Computed values

r2SCAN+rVV10 predicts that 4H-strontium manganite (P63/mmc, #194) has a calculated band gap of 2.5 eV. As measured, SrMnO3 (4H hexagonal perovskite, P63/mmc) has a band gap of 2.5 eV (film, UV-Vis transmission).

DFT-PBE gives NaBa2O (Cmme, #67) a calculated density of 2.92 g/cm3, a cohesive energy (E_coh) of 3.32 eV per atom and a total DOS at the Fermi energy of 0.52 per eV per atom.

DFT (r2SCAN) gives Pt15Al4B (P4mm, #99) a volume of 15 Å³/atom.

DFT (r2SCAN) predicts that ZnCo2O4 (Fd-3m) has an elastic shear modulus of 91.6 GPa and an E of 243 GPa.

GW (G₀W₀@r2SCAN) gives aluminum thiophosphate (P-42c, #112) (start: r²SCAN) a calculated band gap of 4.7 eV.

r2SCAN+U gives MnTi(BO3)2 (R-3, #148) a formation energy from the elements of -2.8 eV per atom.

DFT-PBE predicts that Tb3Ni13B2 (P6/mmm, #191) has a calculated density of 9.01 g/cm3, an energy relative to competing phases of 3 meV/atom and a total DOS at the Fermi energy of 0.72 per eV per atom.

DFT (r2SCAN) predicts that LiPaN2 (Fm-3m, #225) has a volume of 11 Å³/atom.

DFT (r2SCAN) predicts that Ba3SiO (Pnma, #62) has a calculated density of 4.90 g/cm3, an energy relative to competing phases of -28 meV/atom and a cohesive energy (E_coh) of 4.13 eV per atom.

HISS gives MnFeO2(OH)2 (Fdd2, #43) a calculated HISS band gap of 4.01 eV and a calculated difference between the lowest direct and fundamental band gaps (E_dir − E_g) in HISS of 0.09 eV.

DFT (r2SCAN) gives BaPaTaO6 (F-43m, #216) a formation energy from the elements of -3.4 eV per atom.

r2SCAN+rVV10 predicts that Pb2MnReO6 (R3m, #160) has a net magnetic moment μ of 0.4 μB/atom.